Calculated properties

We ran r2SCAN meta-GGA on MnIn (P6/mmm) (remark: without LO-TO splitting) and found that its highest phonon wavenumber at q = 0 (without LO–TO splitting) is 250 cm^-1.
We ran DFT (PBEsol) on MgHfPtZn (F-43m) (at 5 GPa) (remark: without LO-TO splitting) and found that its highest phonon wavenumber at q = 0 (without LO–TO splitting) is 290 cm^-1.
When BaBi2O4 (C2/m) is calculated with HSE06+D3(BJ) (remark: without LO-TO splitting), the highest phonon wavenumber at q = 0 (without LO–TO splitting) is 685 cm^-1.
When BaNi2P2 (I4/mmm) (pressurized to 4.5 GPa) is calculated with DFT (PBEsol) (remark: without LO-TO splitting), the highest phonon wavenumber at q = 0 (without LO–TO splitting) is 359 cm^-1.
As measured, unstrained MgTe (phase not stated) has a zone-centre TO phonon of 235 cm⁻¹ (300 K, Raman spectroscopy). We ran r2SCAN meta-GGA on zinc-blende magnesium telluride (uniaxial ε_[001] = +2%, ε⊥ = 0) (remark: without LO-TO splitting) and found that its highest phonon wavenumber at q = 0 (without LO–TO splitting) is 232 cm^-1.
When NaAg2InCl6 (R3) is calculated with MACE-MPA-0 (machine-learned potential) (remark: without LO-TO splitting), the highest phonon wavenumber at q = 0 (without LO–TO splitting) is 262 cm^-1.
We ran HSE06 hybrid DFT on fergusonite LuNbO4 (C2/c) (remark: without LO-TO splitting) and found that its highest phonon wavenumber at q = 0 (without LO–TO splitting) is 832 cm^-1.
We ran r2SCAN meta-GGA on titanium digermanide (I4/mmm) (fixed MoGe2 cell) (remark: without LO-TO splitting) and found that its highest phonon wavenumber at q = 0 (without LO–TO splitting) is 245 cm^-1.
We ran r2SCAN meta-GGA on GaBP2 (P-4m2) (-1% [001] uniaxial strain) (remark: without LO-TO splitting) and found that its highest phonon wavenumber at q = 0 (without LO–TO splitting) is 686 cm^-1.
We ran optB88-vdW on SrPt2Al (R-3m) (remark: without LO-TO splitting) and found that its highest phonon wavenumber at q = 0 (without LO–TO splitting) is 305 cm^-1.
We ran HSE06 hybrid DFT on Ti2GaO (R3m) (remark: without LO-TO splitting) and found that its highest phonon wavenumber at q = 0 (without LO–TO splitting) is 526 cm^-1.
When La2Br4ICl (Amm2) (at 4 GPa) is calculated with DFT (PBEsol) (remark: without LO-TO splitting), the highest phonon wavenumber at q = 0 (without LO–TO splitting) is 202 cm^-1.
When MgCaScIn (F-43m) is calculated with SG4 (remark: without LO-TO splitting), the highest phonon wavenumber at q = 0 (without LO–TO splitting) is 231 cm^-1.
When CdI2-type zirconium(IV) telluride (uniaxial ε_[1-100] = +4.5%, ε⊥ = 0) is calculated with r2SCAN+D3(BJ) (remark: without LO-TO splitting), the highest phonon wavenumber at q = 0 (without LO–TO splitting) is 207 cm^-1.
When YCdCu (I4mm) is calculated with PET-OMAD-S (machine-learned potential) (remark: without LO-TO splitting), the highest phonon wavenumber at q = 0 (without LO–TO splitting) is 163 cm^-1.
When ordered Sc0.5Al0.5N (P4/mmm) (biaxially strained by +0.8% in the (001) plane) is calculated with N12 (remark: without LO-TO splitting), the highest phonon wavenumber at q = 0 (without LO–TO splitting) is 634 cm^-1.
When NaSr2InI2Br4 (P1) is calculated with r2SCAN meta-GGA (remark: without LO-TO splitting), the highest phonon wavenumber at q = 0 (without LO–TO splitting) is 144 cm^-1.
We ran Stillinger-Weber (force field) on CdHg2ZnTeS3 (Amm2) (+2.25% shear deformation between [010] and [001]) (remark: without LO-TO splitting) and found that its highest phonon wavenumber at q = 0 (without LO–TO splitting) is 406 cm^-1.
When TiPd2 (I4/mmm) (+3% [100] uniaxial strain) is calculated with r2SCAN meta-GGA (remark: without LO-TO splitting), the highest phonon wavenumber at q = 0 (without LO–TO splitting) is 210 cm^-1.
When Ag2HgGeTe4 (I-4) (+1.5% biaxial strain in the (001) plane, other dimensions held) is calculated with r2SCAN meta-GGA (remark: without LO-TO splitting), the highest phonon wavenumber at q = 0 (without LO–TO splitting) is 200 cm^-1.
When Pt3Cd2 (P-3m1) is calculated with DFT (PBEsol) (remark: without LO-TO splitting), the highest phonon wavenumber at q = 0 (without LO–TO splitting) is 185 cm^-1.
When Mg3CdSSeTe2 (Cm) is calculated with r2SCAN meta-GGA (remark: without LO-TO splitting), the highest phonon wavenumber at q = 0 (without LO–TO splitting) is 307 cm^-1.
We ran optB88-vdW on Ca2TeI2 (R-3m) (remark: without LO-TO splitting) and found that its highest phonon wavenumber at q = 0 (without LO–TO splitting) is 223 cm^-1.
Experiment gives unstrained Ga2O3 (monoclinic beta, C2/m) a highest zone-centre phonon of 766.7 cm⁻¹ (single crystal, 300 K, Raman scattering). We ran HSE06 hybrid DFT on Ga2O3 (Pbcn) (+1% biaxial strain in the (010) plane) (remark: without LO-TO splitting) and found that its highest phonon wavenumber at q = 0 (without LO–TO splitting) is 723 cm^-1.